DFT results

- Ag7 Sn1 (Fm3̄m), +1% biaxial strain in the (111) plane: GFN1-xTB (tight binding) strain energy Es 2.079 meV/atom, average in-plane normal stress (+ tensile, − compressive) 1.757 GPa
- Ca2 Li1 N1 S1 (P4/mmm): HSE06 computed band gap 2.10 eV
- Sc2ZrMg (Pmm2): PET-OMat-S (machine-learned potential) Hill shear modulus 20.18 GPa, Hill-averaged Young's modulus 53.56 GPa, ν_VRH 0.327, polycrystalline P-wave velocity 4.667 km/s, polycrystalline transverse sound velocity 2.365 km/s, Debye temperature from elastic wave velocities 275.0 K
- β-hafnium molybdate (C2/c), +3% uniaxial strain along [100]: PET-OMat-S (machine-learned potential) (remark: without LO-TO splitting) maximum zone-center phonon frequency (no LO-TO splitting) 942 cm^-1
- Ba1 Ga2 Ni1 (R3̄m): revTPSS (remark: doubtful: it includes the strain energy of another functional's geometry) E_form -0.39 eV atom⁻¹
- KMg4Bi3 (P4/mmm): PET-MAD-S 1.6+D3(BJ) (machine-learned potential) E_form -0.48 eV atom⁻¹
- caesium silver bismuth bromide double perovskite: SevenNet-l3i5 (machine-learned potential) E_form -1.23 eV atom⁻¹
- Hf2 S2 Se3 Te3 Zr2 (Pm): HSE06+D3(BJ) E_form -1.41 eV atom⁻¹
- As1 Cd2 P3 (C2): GLLB-SC reciprocal of the direction-averaged inverse hole effective mass 0.641 m_e
- Ba2 Pt1 Si1 (R3m): r²SCAN (remark: doubtful: two programs disagree under PBEsol) direction-averaged ρλ 34.76 10⁻¹⁶ Ω m², resistivity–mean free path product in the basal plane 27.25 10⁻¹⁶ Ω m²
- ZnNiP (P4/nmm): optB86b-vdW near-Fermi-level density of states (DOS, window half-width ≈ 0.2 eV) 0.426 states/eV per atom
- P1 Pd5 Sn1 (P4/mmm): optB88-vdW volume 16.0 Å^3/atom
- As3 Cd2 K1 Mg2 (R3̄m): PBEsol Hill shear modulus 24.29 GPa, Hill-averaged Young's modulus 60.15 GPa, elastic stiffness coefficient c11 89.67 GPa, elastic stiffness coefficient c12 33.75 GPa, elastic stiffness coefficient c13 15.15 GPa, elastic stiffness coefficient c33 54.16 GPa
- argentous fluoride (P6₃/mmc), +2.4% biaxial strain in the (0001) plane: HSE06 (remark: doubtful: it relaxed to a cell whose proportions differ from the given one's by over 8%) computed band gap 1.63 eV [experiment: unstrained AgF (Fm-3m): band gap = 2.8 eV (4.8 K)]
- Cu1 Fe2 Pd3 (P4/mmm): r²SCAN crystal density 10.08 g/cm3, average nearest-neighbor distance 2.643 Å, lattice parameter a 2.740 Å, unit-cell edge length c 10.85 Å, average Cu-site bond length (12 nearest neighbors) 2.669 Å
- Mn1 O6 Pd2 Pt1 (Cmmm): HSE06 volume 11.1 Å^3/atom
- La4S2TeSeH4 (C2/m), +0.8% biaxial strain in the (001) plane: HSE06 computed lowest direct band-gap energy E_dir 2.897 eV
- C4 Si3 Ti1 (Pmm2): GFN1-xTB (tight binding) Debye temperature from elastic wave velocities 768.2 K
- Al5 Bi2 P1 Sb2 (Imm2): r²SCAN CBM effective mass 0.12 m_e
- Al1 Li1 O6 Pb1 Sn1 (R3): r²SCAN CBM effective mass 0.32 m_e
- tricopper phosphide (P6₃22): MACE-MPA-0 (machine-learned potential) E_form 0.11 eV atom⁻¹ [experiment: Cu3P (hexagonal, P63cm): formation enthalpy = -151 kJ/mol, or -0.3913 eV/atom (298 K)]
- dizinc stannate (I4̄2d): SevenNet-0 (machine-learned potential) volume 13.7 Å^3/atom
- CaFePtSi2 (I-4m2): optB86b-vdW near-Fermi-level density of states (DOS, window half-width ≈ 0.2 eV) 0.431 states/eV per atom
- Ba1 O1 Se1 Zn1 (P6₃mc): PBEsol volume 22.3 Å^3/atom
- silicon(IV) oxide (Pbca): PBEsol static dielectric constant 10.2 [experiment: SiO2 (amorphous): static permittivity = 3.75 (300 K)]
- rock-salt stannous selenide: vdW-DF (remark: doubtful: so small a gap may close between the k-points) computed band gap 0.08 eV [experiment: SnSe (Pnma): band gap = 0.9 eV (approximate)]
- WC-type molybdenum monophosphide: r²SCAN volume 14.4 Å^3/atom [experiment: volume = 14.35 Å³/atom (diffraction)]
- Ca2 In2 S5 (P3̄m1), -0.8% biaxial strain in the (0001) plane: r²SCAN+D3(BJ) (remark: without LO-TO splitting) maximum zone-center phonon frequency (no LO-TO splitting) 426 cm^-1
- Ag4 As2 Ba1 (R3̄m): r²SCAN softest optical mode frequency at q = 0 (negative if unstable) 34.32 cm^-1
- As1 Rh1 Se1 (P2₁3): r²SCAN softest optical mode frequency at q = 0 (negative if unstable) 128.6 cm^-1, average κL at 300 K 25.98 W/(m K), isotropic average of the lattice thermal conductivity tensor at 300 K in the absence of isotopic disorder 27.82 W/(m K)
- Cd1 Mg1 S1 Te1 (P3m1), +1% uniaxial strain along [0001]: PBEsol+D3(BJ) volume 27.7 Å^3/atom
- Ge5 Si3 Zr4 (Cm): BEEF-vdW E_form -0.56 eV atom⁻¹